DFT results

Calculations on V₃GaC₂ [P6₃/mmc, no. 194] with the RPA on the volume (on r²SCAN's orbitals) yield a volume in the random-phase approximation of 10.95 Å³/atom.
With r2SCAN meta-GGA, we obtain for Ni₇Si [Fm3̄m, no. 225] a magnetic moment per atom of 0.46 μ_B/atom.
Calculations on ferropseudobrookite (FeTi₂O₅) with HSE06 hybrid DFT yield an atomic volume of 11.5 Å³/atom. In the lab, it shows a volume of 11.62 Å³/atom (diffraction).
With r²SCAN+rVV10, we obtain for Ga₃Se [R3̄m, no. 166] a crystallographic density Dx of 6.11 g/cm3, an energy above the lowest-energy combination of other phases of 203 meV/atom, a cohesive energy per atom of 3.08 eV/atom and a DOS at the Fermi level of 0.32 per eV per atom.
With r2SCAN meta-GGA, we obtain for hexagonal La2O3 [P-3m1] a crystallographic density Dx of 6.58 g/cm3 and a cohesive energy per atom of 6.96 eV/atom. When it is measured, the density is 6.48 g/cm³ (hexagonal, X-ray cell dimensions) and the cohesive energy is 7.03 eV per atom (with the zero-point motion left in, extrapolated to 0 K, from enthalpies of formation and atomisation).
With r2SCAN meta-GGA, we obtain for Nb₂Co₃Ga [P6₃/mmc, no. 194] a formation energy per atom of -0.22 eV/atom.
With r2SCAN meta-GGA, we obtain for the (001) surface plane of YFe₂Si₂ [I4/mmm, no. 139] a surface formation energy of 1.99 J/m^2.
With r2SCAN meta-GGA, we obtain for the (210) surface plane of ScNi₄Au [F4̄3m, no. 216] a surface formation energy of 2.15 J/m^2.
Calculations on the (110) surface of MnSn4 [I4/mmm] with r²SCAN+rVV10 yield a surface formation energy of 0.76 J/m^2.
With r2SCAN meta-GGA, we obtain for CoNiPt₂ [P4/mmm, no. 123] a compression modulus of 228 GPa.
With rev-vdW-DF2, we obtain for N₂H₂O₂ [C2/c, no. 15] an atomic volume of 9.2 Å³/atom.
With G0W0@r²SCAN, we obtain for TlGeS₂ [Pnma, no. 62] a minimum direct gap from r²SCAN-based G₀W₀ of 2.65 eV and a direct QP gap minus fundamental QP gap (G_0W_0 from r2SCAN) of 0.08 eV.